DFT results

With HSE06+D3(BJ), we obtain for Te6TiZr2 (C2/m, #12) a theoretical E_gap of 0.0 eV.
With PBE0-1/3, we obtain for Mg substituting for Pb in beta-PbO2 (P42/mnm) (1 in 8) a theoretical widest DOS gap near the Fermi level EF of 1.817 eV, a theoretical gap between the highest occupied and lowest unoccupied levels of 1.817 eV, a net spin magnetization integrated over the cell of 2 μB and a max. atomic spin moment ms of 0.888 μB. In experiments on undoped PbO2 (β, P42/mnm), the optical gap is 1.7 eV.
With SCAN0, we obtain for Ir4As4TeSe3 (R3) (remark: doubtful: it includes the strain energy of another functional's geometry) a mixing enthalpy with respect to P213 IrAsTe and P213 IrAsSe of 23.34 meV/atom.
Calculations on a neutral Co-site vacancy (V_Co) in AgAuCoSn2 (P3m1, #156) (30 atoms/cell) with DFT-PBEsol yield a DOS within ~0.4 eV of EF of 0.498 states/eV per atom and a max. atomic spin moment ms of 0.000 μB.
Calculations on substitutional Zr on the Ta site (Zr_Ta) in C2In2TaTi3 (P3m1, #156) (substitution level 1/4) with DFT-r2SCAN yield a ΔE_sub of -0.4 eV.
Calculations on Ga2Te5 (Cmc21, #36) with r2SCANh yield a theoretical E_gap of 1.3 eV. Experiment gives Ga2Te5 (I4/m) a smallest direct gap of 1.36 eV (film, optical absorption corrected for scattering).
With DFT-PBEsol, we obtain for the Sc2SeSi(11-20) surface (R-3m, #166) (thickness t = 7.6 Å) a specific surface energy of 1.4 J/m2.
With DFT-HSE06, we obtain for the Au4PtY5(110) surface (P4/mmm, #123) (thickness t = 5.0 Å) a theoretical E_gap of 0.0 eV.
Calculations on the AgRh2Si(110) surface (P4/mmm, #123) (thickness t = 6.1 Å) with DFT-HSE06 yield a theoretical E_gap of 0.0 eV.
With DFT-PBEsol, we obtain for Fe12GaGe3 (Imm2, #44) an average distance between Ga and its 12 nearest neighbours of 2.558 Å.
With PBEsol+SOC, we obtain for full-Heusler AlCo2Fe a DOS within ~0.4 eV of EF of 0.482 states/eV per atom, a max. atomic spin moment ms of 2.708 μB and a largest single-atom μ_orb (magnitude) of 0.051 μB. As measured, CoFe0.5Al0.5 (Pm-3m) has an ordered moment of 2.68 μB (film, 10 nm, for Fe, 300 K, XMCD sum rules).
With DFT-HSE06, we obtain for ClFGe (P1, #1) a theoretical widest DOS gap near the Fermi level EF of 5.082 eV and a theoretical gap between the highest occupied and lowest unoccupied levels of 5.082 eV.
With vdW-DF2, we obtain for the BaPt2Sb2(110) surface (C2/m, #12) (thickness t = 19.1 Å) an E_vac − EF of 4.1 eV.
With HSE06+D3(BJ), we obtain for Hg substituting for Ga (site 2 of 3) in In3Ga3SeTe5 (Cm) (1 in 9) a ΔE_sub of 1.1 eV.
With r2SCAN+D3(BJ), we obtain for a 2D sheet of ordered Zr0.75Ti0.25Te2 (R-3m, #166) (2-layer-thick film) a cleaving energy of 0.3 J/m2.
Calculations on a neutral Zr-site vacancy (V_Zr) (12-fold site) in FeZnZr6 (C2/m, #12) (32 atoms/cell) with DFT-PBEsol yield a DOS within ~0.4 eV of EF of 1.009 states/eV per atom, a spin polarisation of the electronic states near the Fermi level of 2.14 %, a net spin magnetization integrated over the cell of 1.79 μB and a max. atomic spin moment ms of 0.950 μB.